First-principles data

According to LDA, NbSnTi2 (Fm-3m) has a calculated band gap of 0.00 eV. At the PBEsol level, B2Ga3Sb5 (Imm2) shows a calculated band gap of 0.00 eV. At the HSE06 level, F6FeLi (R-3) (+5.4% shear, axes [0001] and [11-20]) shows a calculated band gap of 4.00 eV. According to optB88-vdW, normal spinel magnesium aluminium oxide (+1% [110] uniaxial strain) has a calculated band gap of 5.45 eV. At the HSE06 level, ZnCdSSe (Cm) (-1% biaxial strain in the (001) plane) shows a calculated band gap of 2.13 eV. As measured, Cd0.5Zn0.5S0.5Se0.5 (wurtzite, P63mc) has a band gap of 2.45 eV (film, 300 K, optical transmission). According to HSE06, dicobalt boride (C2/m) has a calculated band gap of 0.00 eV. Measurements on Co2B (I4/mcm) find a band gap of 0 eV (a metal, no gap). At the HSE06 level, Ca4SSe3 (Cmmm) (-3.6% biaxial strain in the (001) plane, other dimensions held) shows a calculated band gap of 2.78 eV. At the MS-PBEl level, C4Si2TaTi (P3m1) shows a calculated band gap of 0.00 eV. According to B3PW91, CaCr4MnSe8 (F-43m) has a calculated band gap of 1.70 eV. At the WC level, AlNiP (P-6m2) shows a calculated band gap of 0.00 eV. At the HSE06 level, AgAuClI (Cm) shows a calculated band gap of 2.81 eV. According to EV93, AlBr6La (Fm-3m) has a calculated band gap of 2.67 eV. At the HSE06 level, MoTa4Ti (C2/m) (+1.5% [100] uniaxial strain) shows a calculated band gap of 0.00 eV. At the DD-r2SCANH level, ε-bismuth sesquioxide shows a calculated band gap of 3.88 eV. When Bi2O3 (phase not stated) is measured, the band gap is 2.8 eV (n-type electrode). According to r2SCAN+rVV10, barium molybdate(VI) (I41/amd) has a calculated band gap of 4.32 eV. Experiment gives BaMoO4 (I41/a) an optical gap of 4.43 eV (at an unstated temperature, by optical absorption, on a single crystal). According to SCAN0, CaGeP2 (I-42d) has a calculated band gap of 2.33 eV. According to r2SCAN, TiVZr2 (F-43m) (remark: doubtful) has a calculated band gap of 0.00 eV. According to optB88-vdW, Al3NiRu2 (P4/mmm) (using the Ru2RhAl3 cell parameters) has a calculated band gap of 0.00 eV. At the DD-r2SCANH level, BeZnS2 (P-4m2) (+1.5% uniaxial strain along [001]) shows a calculated band gap of 4.54 eV. At the HSE06 level, Si3Sr2Zn (Cm) shows a calculated band gap of 0.00 eV. According to LDA, ScInN2 (R-3m) has a calculated band gap of 1.73 eV. At the PBEsol level, CoCuMo6 (Pm-3) shows a calculated band gap of 0.00 eV. According to HISS, N2RuTiV2 (Imm2) has a calculated band gap of 0.00 eV. At the HSE06 level, TlAl3P4 (P3m1) shows a calculated band gap of 1.56 eV. At the WC level, LuScB2O6 (R-3) (-0.5% uniaxial strain along [0001]) shows a calculated band gap of 4.42 eV. At the HSE06 level, CuIn4Ni (P4/mmm) (3 GPa) shows a calculated band gap of 0.00 eV. At the r2SCAN level, Pt2Au (P-3m1) shows a calculated band gap of 0.00 eV. According to LDA, V2Ir3Ga (P4/mmm) has a calculated band gap of 0.00 eV. According to DD-RSH-CAM, Al5InP6 (C222) (using the InAl5As6 cell parameters) has a calculated band gap of 2.57 eV. According to r2SCAN, Ca2RuNiGe2 (P-4m2) has a calculated band gap of 0.00 eV. At the HISS level, AuIn2 (Fm-3m) (+0.8% [111] uniaxial strain) shows a calculated band gap of 0.00 eV. In experiments on unstrained AuIn2 (Fm-3m), the band gap is 0 eV (a metal, no gap). At the HISS level, ZnS (P3m1) (+2.4% biaxial strain in the (0001) plane) shows a calculated band gap of 3.70 eV. In the lab, unstrained ZnS (sphalerite, F-43m) shows a band gap of 3.6 eV.